DFT results

At the DFT (r2SCAN) level, rubidium silver arsenide (Rb₃Ag₃As₂) (R-3m) shows a mean atomic volume of 30.1 Å^3/atom. At the DFT-PBEsol level, the Ta-Zr-Fe compound Ta₃Zr₂Fe₂ (C2/m) ((001) biaxial strain, ε = -1.2%) shows a mean atomic volume of 16.8 Å^3/atom. At the hybrid DFT (HSE06) level, hafnium nickel germanide (HfNi₆Ge₆) (P6/mmm) ((0001) biaxial strain, ε = +1.5%) shows a mean atomic volume of 13.5 Å^3/atom. According to hybrid DFT (HSE06), potassium barium molybdenum selenide (KBaMo₆Se₆) (P-6) has a mean atomic volume of 22.8 Å^3/atom. According to DFT (r2SCAN), cubic PbZrO₃ has a mean atomic volume of 14.4 Å^3/atom. Experiment gives PbZrO3 (Pbam) a volume of 14.27 Å³/atom (100 K, diffraction). According to DFT (r2SCAN), the Co-Mn-Pd compound Co₂MnPd (P4/nmm) (remark: doubtful) has a mean atomic volume of 12.7 Å^3/atom. At the CHGNet 0.3.0 (machine-learned potential) level, magnesium telluride (MgTe) (Fm-3m) shows a mean atomic volume of 26.9 Å^3/atom. When MgTe (P63mc) is measured, the volume is 33.00 Å³/atom (diffraction). According to DFT-PBEsol, Cd₃Zn₂Se₃Te₂ (Cm) has a mean atomic volume of 27.8 Å^3/atom. According to DFT-PBEsol, Cu₃MnSe₂S₂ (Cmm2) has a mean atomic volume of 19.8 Å^3/atom. According to SevenNet-l3i5 (machine-learned potential), the Mo-Al compound Mo₃Al₄ (I4/mmm) has a mean atomic volume of 15.2 Å^3/atom. At the PET-OMat-S (machine-learned potential) level, the Ti-V-Cr-Mn compound Ti₆VCrMn₈ (I4/mmm) shows a mean atomic volume of 12.8 Å^3/atom. At the DFT-PBEsol level, the Ni-Au-In compound NiAu₃In (I4mm) shows a mean atomic volume of 16.5 Å^3/atom. According to DFT (r2SCAN), Cr2Hf2C3 (C2/m) has a mean atomic volume of 11.6 Å^3/atom. At the MACE-MPA-0 (machine-learned potential) level, Ag₅SbS₄ (C2/m) shows a mean atomic volume of 20.6 Å^3/atom. Measurements on Ag5SbS4 (Cmc21) find a volume of 20.87 Å³/atom (diffraction). According to HSE06+D3, CSe₂ (Pa-3) has a mean atomic volume of 34.5 Å^3/atom. According to DFT-PBEsol, Zr4C2NO (Cmmm) has a mean atomic volume of 12.3 Å^3/atom. At the rev-vdW-DF2 level, tantalum tin sulfide (TaSnS₄) (P-6m2) shows a mean atomic volume of 20.8 Å^3/atom. According to hybrid DFT (HSE06), UAsTe (I4/mmm) (remark: doubtful) has a mean atomic volume of 25.7 Å^3/atom. Experimentally, UAsTe (I4/mmm) has a volume of 24.74 Å³/atom (diffraction). At the DFT (r2SCAN) level, strontium oxide (SrO₂) (Pnma) shows a mean atomic volume of 17.4 Å^3/atom. As measured, SrO2 (I4/mmm) has a volume of 13.76 Å³/atom (diffraction). At the PET-MAD-S 1.6 (machine-learned potential) level, magnesium zinc telluride (MgZn₂Te₃) (Imm2) shows a mean atomic volume of 30.2 Å^3/atom. At the SevenNet-l3i5 (machine-learned potential) level, In₃NP₂ (P3m1) ((0001) biaxial strain, ε = +1.6%) shows a mean atomic volume of 22.8 Å^3/atom. At the DFT (r2SCAN) level, lead beryllium zinc selenide (PbBeZn₂Se₄) (P3m1) shows a mean atomic volume of 24.4 Å^3/atom. According to r²SCAN+rVV10, CoSc2O (R-3m) has a mean atomic volume of 13.4 Å^3/atom. At the MACE-MPA-0+D3(BJ) (machine-learned potential) level, lead oxide (Pb₃O₄) (Pbam) ((001) biaxial strain, ε = +0.5%) shows a mean atomic volume of 17.3 Å^3/atom. As measured, unstrained Pb3O4 (P42/mbc) has a volume of 18.20 Å³/atom (293 K, diffraction). According to rVV10, C₆H₆N₂OSe₂ (P2₁) has a mean atomic volume of 11.6 Å^3/atom. According to hybrid DFT (HSE06), V3Co (Pm-3n) has a mean atomic volume of 12.1 Å^3/atom. According to DFT-PBEsol, vanadium tungsten oxide (VWO₅) (C2/c) has a mean atomic volume of 14.5 Å^3/atom. According to DFT (r2SCAN), copper indium telluride (CuInTe₂) (I-42d) has a mean atomic volume of 30.3 Å^3/atom. Experiment gives it a volume of 29.33 Å³/atom (diffraction). At the rVV10 level, C₁₀H₈BCl₂N₂ (P-1) shows a mean atomic volume of 10.8 Å^3/atom. In the lab, C10H8BCl2N2 (P-1) shows a volume of 11.18 Å³/atom (100 K, diffraction). At the DFT (r2SCAN) level, Pd2GeSi (Pmma) shows a mean atomic volume of 15.0 Å^3/atom. At the hybrid DFT (HSE06) level, the Pd-Cu compound Pd₅Cu₄ (I4/mmm) ((100) biaxial strain, ε = -2%) shows a mean atomic volume of 13.5 Å^3/atom. At the rVV10 level, iridium tin sulfide (IrSnS₄) (P2/m) shows a mean atomic volume of 20.2 Å^3/atom.